PBEsol+D3(BJ) run on indium monoselenide, two-dimensional crystal finished: CBM depth below vacuum = 4.20 eV
PBE run on AlBN2 (R3m, No. 160), -0.5% biaxial strain in the (0001) plane finished: lowest zone-center optical phonon frequency (negative if imaginary) = 304.5 cm-1
PBEsol run on ordered Hf0.75Ti0.25O2 (Amm2, No. 38) finished: calculated band-gap energy = 2.73 eV
PET-OMat-S (machine-learned potential) run on KAlTi2O6 (P4/mmm, No. 123) finished: lowest zone-center optical phonon frequency (negative if imaginary) = -340.8 cm-1
PBE run on ordered Sn0.25Ge0.75O2 (Cmmm, No. 65), -1.5% uniaxial strain along [001] (remark: without LO-TO splitting) finished: ω_max(Γ) = 776 cm-1
PBE run on TaMoCo6 (P4/mmm), +4.5% biaxial strain in the (001) plane (remark: doubtful) finished: magnetic moment = 0.32 Bohr magnetons per atom
PBE+D3(BJ) run on NiBrI (R3m, No. 160), +3% biaxial strain in the (0001) plane, other dimensions held finished: largest on-site spin moment = 1.278 μB, E_strain = 13.50 meV atom⁻¹, mean biaxial stress (tension positive) = 2.740 GPa
B3PW91 run on PbSnSSe (Pm, No. 6), -1% biaxial strain in the (001) plane finished: calculated band-gap energy = 1.51 eV
rSCAN run on Au4InBi (P-6m2, No. 187), at 8 GPa finished: density of states N(E) averaged over approximately E_F ± 0.2 eV = 0.317 states/eV per atom
PBEsol run on LaNi3 (R-3m), +2% uniaxial strain along [1-100], other dimensions held finished: average nearest-neighbour interatomic distance = 2.560 Å, min. Ni–1NN distance = 2.437 Å, longest Ni–neighbour distance in the first coordination sphere = 2.579 Å
PBEsol run on zinc-blende tin carbide (F-43m, No. 216) finished: average volume per atom = 15.9 A^3/atom
PBEsol run on Ce2Ru3Pt3B4 (P6/mmm, No. 191), +1.5% uniaxial strain along [0001], other dimensions held finished: E_strain = 2.975 meV atom⁻¹, uniaxial stress (tension positive) = 4.314 GPa
PBE+D3(BJ) run on zirconium(IV) sulfide (P4_2/nmc, No. 137) finished: average volume per atom = 20.1 A^3/atom
HSE06@PBE run on SnSiO4 (P21), +3.6% uniaxial strain along [100] finished: calculated smallest direct gap = 4.457 eV
PBEsol run on Ti2ZrNbGe2Si6 (C222, No. 21) finished: unit-cell parameter a = 4.898 Å, length of lattice vector b = 8.696 Å, lattice constant c = 8.426 Å, mass density = 5.493 g/cm3, average nearest-neighbour interatomic distance = 2.581 Å, min. Nb–1NN distance = 2.602 Å
PBE+D3(BJ) run on chalcopyrite zinc germanium arsenide finished: average volume per atom = 22.6 A^3/atom [lab value: volume 22.40 Å³/atom (diffraction)]
MACE-MPA-0 (machine-learned potential) run on Ge2BiSbTe5 (P1, No. 1), P1 order with 44% unlike pairs finished: enthalpy of formation = -0.13 eV/atom
r2SCAN run on WMoGeSi3 (Amm2, No. 38) finished: average volume per atom = 13.8 A^3/atom
PBEsol run on InBTeF4 (F-43m, No. 216), on the lattice of InBSeF4 finished: average nearest-neighbour interatomic distance = 1.860 Å, ⟨d_NN⟩ (Te site, 20-fold coordination) = 3.027 Å
PBEsol run on indium(III) antimonide finished: K_0 = 44 GPa [lab value: bulk modulus 46.7 GPa]
SevenNet-0 (machine-learned potential) run on Y3ScSi6N8O6 (Cm), -1% uniaxial strain along [100] finished: average volume per atom = 11.8 A^3/atom
PBE+D3(BJ) run on 2H-tungsten diselenide, -4.5% uniaxial strain along [0001], other dimensions held finished: calculated smallest direct gap = 1.484 eV [lab value: unstrained WSe2 (2H, P63/mmc): smallest direct gap 1.73 eV]
LDA run on HfZr2CN2 (I4mm, No. 107) (remark: doubtful: it includes the strain energy of another functional's geometry) finished: enthalpy of formation = -1.79 eV/atom
PBEsol run on MnRu3Pt2Pd2 (Pmmm, No. 47) (remark: not the ground state) finished: mass density = 14.48 g/cm3, average nearest-neighbour interatomic distance = 2.628 Å, unit-cell parameter a = 3.788 Å, length of lattice vector b = 3.823 Å, lattice constant c = 7.613 Å, ⟨d_NN⟩ (Ru site, 12-fold coordination) = 2.674 Å
MACE-MPA-0 (machine-learned potential) run on Mn2CoFeGe2 (P-6m2, No. 187) finished: K_0 = 133 GPa
PET-MAD-S 1.6 (machine-learned potential) run on Sn3Sb4 (P6_3/m, No. 176) finished: K_0 = 15 GPa
r2SCAN run on SnSi4C2Ge3 (R3m, No. 160) (remark: doubtful: it includes the strain energy of another functional's geometry) finished: enthalpy of formation = 0.38 eV/atom
PBEsol run on Be4TeO7 (F-43m, No. 216) finished: unit-cell parameter a = 7.605 Å, mass density = 4.163 g/cm3, average nearest-neighbour interatomic distance = 1.655 Å, min. Te–1NN distance = 1.932 Å, longest Te–neighbour distance in the first coordination sphere = 1.932 Å [lab value: a = 7.577 Å (diffraction), density 4.2 g/cm³ (cubic, powder, measured density)]
LDA run on NiMn2Se4 (Fd-3m, No. 227) (remark: doubtful: it includes the strain energy of another functional's geometry) finished: enthalpy of formation = -0.29 eV/atom
r2SCAN run on Ge2SiN4 (Cc, No. 9) finished: electron band mass = 0.30 m_0
PBE run on ordered AlTe0.5Se0.5, two-dimensional crystal, +2% biaxial strain in its plane (remark: doubtful) finished: CBM depth below vacuum = 3.71 eV
MACE-MPA-0 (machine-learned potential) run on ordered NbAs0.5P0.5 (Imm2, No. 44), +2% biaxial strain in the (100) plane finished: average volume per atom = 16.9 A^3/atom